Calculations on CuLuOTe (P4/nmm, #129) with LDA+U yield a mean atomic volume of 17 A^3/atom.
Calculations on ordered YSc₀.₅Ga₀.₅N₂ (R3m, #160) with r2SCAN meta-GGA yield a mean atomic volume of 13 A^3/atom.
Calculations on MnP-type nickel monosilicide (Pnma, #62) (+4.5% biaxial strain in the (001) plane) with BEEF-vdW yield a mean atomic volume of 13 A^3/atom. In the lab, unstrained NiSi (Pnma) shows a volume of 12.10 Å³/atom (diffraction).
Calculations on hexagonal dilithium peroxide (+2% biaxial strain in the (11-20) plane) with BEEF-vdW yield a mean atomic volume of 9 A^3/atom. In the lab, unstrained LiO (P63/mmc) shows a volume of 8.47 Å³/atom (diffraction).
With GFN1-xTB (tight binding), we obtain for Ga2PAs (R-3m) a mean atomic volume of 24 A^3/atom.
With SCAN, we obtain for TaNbN2 (Pmma) a mean atomic volume of 11 A^3/atom.
With MACE-MPA-0 (machine-learned potential), we obtain for ordered SnHg₀.₅Zn₁.₅Te₃ (P3m1, #156) a mean atomic volume of 36 A^3/atom.
With PET-OMat-S (machine-learned potential), we obtain for D019 GaFe₃ (+1.6% uniaxial strain along [0001]) a mean atomic volume of 12 A^3/atom. In experiments on unstrained GaFe3 (Pm-3m), the volume is 12.67 Å³/atom (diffraction).
With HSE06 hybrid DFT, we obtain for Cu₃Ag₂Ir (P2/m, #10) a mean atomic volume of 14 A^3/atom.
Calculations on ordered CaRu₂GeAs₀.₅P₀.₅ (Amm2, #38) with SCAN+rVV10 yield a mean atomic volume of 17 A^3/atom.
Calculations on NiAgNbTa (P4mm, #99) with DFT (PBEsol) yield a mean atomic volume of 16 A^3/atom.
Calculations on Pt₄MoZr (Pmmm, #47) with HISS yield a mean atomic volume of 16 A^3/atom.
Calculations on ordered InP₀.₆As₀.₂Sb₀.₂ (Cm, #8) (+2.25% biaxial strain in the (001) plane) with DFT-LDA yield a mean atomic volume of 28 A^3/atom.
Calculations on SrO (strontium monoxide) (P6₃/mmc, #194) (started as wurtzite) with r2SCAN meta-GGA yield a mean atomic volume of 20 A^3/atom. Experiment gives SrO (Fm-3m) a volume of 17.01 Å³/atom (diffraction).
With BEEF-vdW, we obtain for ordered Rb₀.₅Na₀.₂₅Li₀.₂₅Br (P4mm, #99) a mean atomic volume of 36 A^3/atom.
With Stillinger-Weber (force field), we obtain for Cd5ZnSeS3Te2 (Cm) a mean atomic volume of 27 A^3/atom.